Calculated properties

formula; symmetry; case; functional; remark; result; measured
RbS4TlY2; P-6m2; -; HSE; -; "computed lowest direct band-gap energy E_dir 3.689 eV; hole conductivity effective mass (directional harmonic mean) 0.973 m0"; -
Al3P2As; Imm2; +0.5% biaxial strain in the (100) plane; HSE; -; computed lowest direct band-gap energy E_dir 2.250 eV; -
At2BaH2MgO2; Cm; -; GGA-PBEsol; -; computed lowest direct band-gap energy E_dir 2.469 eV; -
Sb2ScAlO6; R3m; +1.5% shear strain between [1-100] and [0001]; revPBE0; -; computed lowest direct band-gap energy E_dir 5.233 eV; -
cadmium zirconate; Pnma; -; HSE; -; computed lowest direct band-gap energy E_dir 4.163 eV; -
F6LaPbRb; P3; -; r²SCANh; -; computed lowest direct band-gap energy E_dir 6.503 eV; -
Se8Sn3Te; R-3m; +1.5% [11-20]/[0001] shear strain; HISS; doubtful; computed lowest direct band-gap energy E_dir 1.380 eV; -
B3InN4; P-43m; -; RS-DDH; -; computed lowest direct band-gap energy E_dir 4.825 eV; -
CsKS; R-3m; on the lattice of CsRbS; RS-DDH; -; computed lowest direct band-gap energy E_dir 4.048 eV; -
Rb2LiBi; Cmcm; -; DFT-LDA; -; computed lowest direct band-gap energy E_dir 0.424 eV; -
Cd2Te3Zn; Cmc21; -; DD-RSH-CAM; -; computed lowest direct band-gap energy E_dir 2.011 eV; -
Ag2AuS4TiTl; P-42m; -; optB88-vdW; -; computed lowest direct band-gap energy E_dir 1.685 eV; -
B4NP3; Imm2; -; HSE; -; computed lowest direct band-gap energy E_dir 1.196 eV; -
Mo2Se2Te4W; P-6m2; biaxially strained by -4.5% in the (0001) plane; rVV10; -; computed lowest direct band-gap energy E_dir 0.826 eV; -
BaSi2; P4332; -2.4% biaxial strain in the (001) plane; HSE; -; "computed lowest direct band-gap energy E_dir 0.333 eV; E(ε) − E(0) 9.917 meV per atom; avg. in-plane stress (+ = tension) -2.644 GPa"; BaSi2 (Pnma): smallest direct gap 1.39 eV (film, 500 nm, 295 K, direct absorption edge from photocurrent spectrum)
Ba2Bi2O2S3; C2/m; biaxially strained by -0.75% in the (100) plane; r²SCAN+D3(BJ); -; computed lowest direct band-gap energy E_dir 2.054 eV; -